Calculated properties

When MgIr<sub>2</sub>Sn<sub>2</sub> [P-3m1] (biaxial ε<sub>∥</sub> = -1.5%, (11-20) plane) is calculated with PBEsol, the volume is 18.4 Å³/atom.
We ran PBEsol on BeMg3S2Te2 [R3m] and found that its volume is 24.9 Å³/atom.
We ran PBEsol on Sn<sub>7</sub>Ge<sub>6</sub>PbSi<sub>2</sub> [Pm] and found that its volume is 28.4 Å³/atom.
When SbTe<sub>3</sub>Se<sub>2</sub> [Pm] is calculated with PBEsol, the volume is 28.3 Å³/atom.
We ran LDA on Ge<sub>3</sub>Sn<sub>5</sub> [P-43m] and found that its volume is 29.2 Å³/atom.
When ScGaN<sub>2</sub> [P2/m] (biaxial ε<sub>∥</sub> = -1.2%, (100) plane) is calculated with HSE06, the volume is 10.2 Å³/atom.
When rutile germanium oxide [P4<sub>2</sub>/mnm] (+1.6% axial strain in the [110] direction) is calculated with r2SCAN, the volume is 9.5 Å³/atom. Measurements on unstrained GeO2 (P42/mnm) find a volume of 9.22 Å³/atom (diffraction).
When Mg<sub>2</sub>RuGa [Imm2] is calculated with r2SCAN, the volume is 16.0 Å³/atom.
When Ta<sub>3</sub>Nb<sub>3</sub>Cd<sub>3</sub>Ag [Amm2] is calculated with r2SCAN, the volume is 18.7 Å³/atom.
When body-centered cubic sulphur hexafluoride (at 2 gigapascals) is calculated with HSE06+D3 (remark: doubtful: two programs disagree under rVV10), the volume is 12.3 Å³/atom. Experimentally, SF6 (C2/m) at ambient pressure has a volume of 12.64 Å³/atom (diffraction).
When V2Fe3Al [P4/mmm] is calculated with optPBE-vdW, the volume is 11.8 Å³/atom.
When SrCaO<sub>2</sub> [P4/nmm] (superlattice with a 4 + 4 repeat) is calculated with rigid-ion Morse (force field), the volume is 15.3 Å³/atom.
We ran r2SCAN+SOC on W<sub>3</sub>Te [Pm-3n] and found that its volume is 16.9 Å³/atom.
We ran PET-MAD-S 1.6 (machine-learned potential) on BeCd3S2Se2 [R3m] (+1% biaxial strain in the (10-10) plane) and found that its volume is 24.3 Å³/atom.
When TaVIr<sub>6</sub>Al<sub>4</sub> [I4/mmm] (+2.4% axial strain in the [001] direction) is calculated with PBEsol, the volume is 13.9 Å³/atom.
When In5As4Sb [R3m] is calculated with LDA, the volume is 28.7 Å³/atom.
When SrSb<sub>2</sub>SnO<sub>6</sub> [R3] is calculated with PBEsol, the volume is 17.0 Å³/atom.
When alpha-NSe is calculated with rVV10, the volume is 18.7 Å³/atom.
We ran SevenNet-0 (machine-learned potential) on SrBi<sub>2</sub>ZrO<sub>6</sub> [R3] (at 6 gigapascals) and found that its volume is 15.2 Å³/atom.
When ZrV<sub>2</sub>C [P6<sub>3</sub>/mmc] is calculated with PET-OMat-S (machine-learned potential), the volume is 13.9 Å³/atom.
We ran AM05 on bismuth oxysulphide [Pnnm] (at 8 gigapascals) and found that its volume is 16.2 Å³/atom.
We ran PBEsol on AgZr3 [I4/mmm] and found that its volume is 20.5 Å³/atom. In the lab, AgZr3 (P4/mmm) shows a volume of 20.78 Å³/atom (diffraction).
We ran MACE-MPA-0 (machine-learned potential) on HfZrMo<sub>4</sub> [F-43m] and found that its volume is 18.1 Å³/atom.
When Zn2GeSiN4 [I-4] (-3% biaxial strain in the (001) plane) is calculated with PBEsol, the volume is 10.4 Å³/atom.
When tungsten hemiboride [I4/mcm] (biaxial ε<sub>∥</sub> = -0.75%, (110) plane) is calculated with PBEsol, the volume is 12.0 Å³/atom. When unstrained W2B (I4/mcm) is measured, the volume is 12.26 Å³/atom (diffraction).
When TiMo<sub>7</sub> [P4/mmm] (biaxial ε<sub>∥</sub> = -3%, (001) plane) is calculated with EAM (force field), the volume is 15.3 Å³/atom.
When Sr<sub>4</sub>SeTe<sub>3</sub> [Cmmm] is calculated with PBEsol, the volume is 34.5 Å³/atom.
We ran Tersoff (force field) on wurtzite GaAs [P63mc] and found that its volume is 22.6 Å³/atom. Measurements on GaAs (F-43m) find a volume of 22.59 Å³/atom (diffraction).
We ran r2SCAN+rVV10 on PdNiGeSi [Pmc2<sub>1</sub>] and found that its volume is 13.9 Å³/atom.
We ran HSE06 on Ba<sub>2</sub>LaZrO<sub>6</sub> [C2/m] (-2.4% axial strain in the [010] direction) and found that its volume is 16.6 Å³/atom.
We ran MS1 on Mg4SnTe5 [Immm] and found that its volume is 27.5 Å³/atom.
We ran LDA on BaSb2Te4 [R-3m] and found that its volume is 33.5 Å³/atom.